Simulation summary

At the DFT-HSE06 level, CsClF2 in P63/mmc shows a calculated band gap of 5.62 eV.

At the DFT-PBEsol level, MgLa3Ru in Pm-3m (+1% biaxial strain in the (001) plane, other dimensions held) shows a calculated band gap of 0.00 eV.

According to DFT-r2SCAN, rhombohedral MgHf₂N in R3̄m (C2/m before relaxation) has a calculated band gap of 0.00 eV.

As measured, unstrained Cu2HgSnS4 (I-42m) has a band gap of 0.83 eV (powder, UV/Vis/NIR diffuse reflectance). At the DFT-HSE06 level, stannite Cu₂HgSnS₄ ((001) biaxial strain, ε∥ = -3%, ε⊥ = 0) shows a calculated band gap of 0.93 eV.

At the DFT-PBEsol level, tetragonal Co₂NiGa in P4/mmm (magnetic ordering: 90° spiral) shows a calculated band gap of 0.00 eV.

At the DFT-HSE06 level, Mg6Zn4Se2TeS7 in Pm shows a calculated band gap of 1.98 eV.

At the PBEsol+SOC level, hexagonal ZrMn₆GaPb₅ in P6̄m2 (remark: not the ground state) shows a calculated band gap of 0.00 eV.

In the lab, AgNCO (Cmcm) at ambient pressure shows an optical gap of 4.0 eV (optical). At the HSE06+D3 level, orthorhombic AgNCO in Cmcm (P = 4 GPa) shows a calculated band gap of 3.07 eV.